Crystal  Symmetry  System  measured  Theory  Remark  Result
La₂LuAlS₆  R3, no. 146  -  -  optB88-vdW  -  calculated smallest direct gap 2.216 eV
NiAlGe  F4̄3m, no. 216  ε_[110] = +0.8%, uniaxial  -  WC  -  electronic DOS in a window of about ±0.2 eV centered on the Fermi energy 0.344 states/eV per atom; average band velocity magnitude at E_F 8.844 10⁵ m/s
Pd₃Cu  I4/mmm, no. 139  -  -  LDA  -  average volume per atom 13.5 Å³/atom
HfZrTa2N4  Pmm2  -  -  r²SCAN+rVV10  -  electronic DOS in a window of about ±0.2 eV centered on the Fermi energy 0.286 states/eV per atom
Ta₆Ag₃Au  Amm2, no. 38  -  -  PBEsol  -  polycrystalline P-wave velocity 4.302 km s⁻¹; transverse acoustic velocity v_T in polycrystalline form 2.167 km s⁻¹; Debye temperature from elastic constants 280.4 K
AlSiP  Cm, no. 8  -  -  HSE06  -  average volume per atom 20.5 Å³/atom
HfRh₂Zn  P4/mmm, no. 123  -  -  PBEsol  -  ΔE_f -0.82 eV per atom
Hf2ZrSiO8  I-4  -  -  r2SCAN  -  ΔE_f -3.56 eV per atom
ordered InTe₀.₅S₀.₅  Pmn2₁, no. 31  -  -  r2SCAN  -  lattice constant a 4.211 Å; b 5.167 Å; c 11.05 Å; volumetric mass density 5.377 g/cm^3; mean NN distance 2.624 Å; shortest S nearest-neighbour distance 2.528 Å
TaMoRu₃Pt₃  P6̄m2, no. 187  -  -  PET-OMAD-S (machine-learned potential)  without LO-TO splitting  highest phonon wavenumber at q = 0 (without LO–TO splitting) 237 1/cm
YScIn₂N₄  I4̄m2, no. 119  -  -  TPSS  -  m_e* 0.18 m₀
CuC₂N₃  Cmcm, no. 63  -  a = 3.563, b = 6.111, c = 15.259 Å (293 K, powder X-ray diffraction, on the paper's own axes)  r²SCAN+D3(BJ)  -  b 5.793 Å; c 15.60 Å; volumetric mass density 2.823 g/cm^3; mean NN distance 1.293 Å
BiRhCl6  C2  on the lattice of BiRhBr6  -  RS-DDH+SOC  -  calculated smallest direct gap 3.602 eV
ordered Cd₀.₄Hg₀.₆S  R3m, no. 160  -  -  MACE-MPA-0 (machine-learned potential)  -  average volume per atom 26.8 Å³/atom
ordered GaTe₀.₅Se₀.₅  R3m, no. 160  (0001)-plane biaxial strain: +3%  -  HSE06+D3  -  lattice constant a 4.044 Å; c 24.60 Å; volumetric mass density 4.948 g/cm^3; mean NN distance 2.527 Å; shortest Se nearest-neighbour distance 2.551 Å; longest Se bond length in the first coordination shell 2.551 Å
ordered Mg₀.₂Cd₀.₈O  I4/m, no. 87  (100)-plane biaxial strain: +1%  -  vdW-DF  -  calculated electronic band gap 0.17 eV